Computed values

## HZO (space group P-4m2, tetragonal), +1.2% uniaxial deformation along [001]
GGA-PBEsol results
average volume per atom: 11 Å³/atom

## alpha-strontium disilicide
GGA-PBE results
ΔE$_f$: -0.4 eV atom⁻¹
experiment: SrSi2 (I41/amd): formation enthalpy -120.9 kJ/mol, or -0.4177 eV/atom (298 K, Knudsen effusion mass spectrometry and weight loss)

## Sn$_5$CdS$_6$ (space group Pm, monoclinic)
LDA results
directional harmonic mean hole mass ⟨1/m$_h$*⟩⁻¹: 0.413 m_e

## AlGa$_3$In$_4$N$_8$ (space group P3m1, trigonal)
GGA-PBEsol results
average volume per atom: 13 Å³/atom

## Sn$_2$PbBaO$_6$ (space group P4/mmm, tetragonal)
MACE-MPA-0 (machine-learned potential) results
elastic modulus C$_{44}$: 77.47 GPa

## Al$_3$GaIn$_2$N$_6$ (space group Cm, monoclinic)
PBE+D3(BJ) results
remark: doubtful
directional harmonic mean hole mass ⟨1/m$_h$*⟩⁻¹: 0.619 m_e

## gallium nitride, sheet
GGA-PBE results
remark: without LO-TO splitting
top zone-centre optical mode: 698 cm-1

## SnSSe (space group P-3m1), +1% biaxial strain in the (0001) plane
HSE06@PBE results
calculated E$_g$ (direct): 1.695 eV

## InGaAl4N6 (space group P3m1), +1.5% biaxial strain in the (0001) plane
PET-OMat-S (machine-learned potential) results
average volume per atom: 12 Å³/atom

## NiCoZnSi (space group F-43m), at 6 GPa
SCAN results
average volume per atom: 11 Å³/atom

## CoRh (space group R-3m, rhombohedral)
LDA results
remark: doubtful: it includes the strain energy of another functional's geometry
ΔE$_f$: 0.1 eV atom⁻¹

## ReTiS$_2$Te$_2$ (space group P-6m2, hexagonal)
LDA results
magnetic moment per atom: 0.1 μ_B/atom

## SnSi$_3$C$_4$ (space group P3m1, trigonal), +3% (0001) biaxial strain
PBE0 results
calculated E$_g$: 2.9 eV

## chalcopyrite zinc germanium arsenide, +1.5% uniaxial deformation along [001]
LDA results
strain energy: 1.190 meV/atom
longitudinal stress in uniaxial tension (+) or compression (−): 1.164 GPa

## PbZrBa$_2$O$_6$ (space group P4/mmm, tetragonal), +3% uniaxial deformation along [001]
GGA-PBEsol results
average volume per atom: 15 Å³/atom

## GaAlNP (space group Cm), -0.8% biaxial strain in the (001) plane
GGA-PBEsol results
average volume per atom: 15 Å³/atom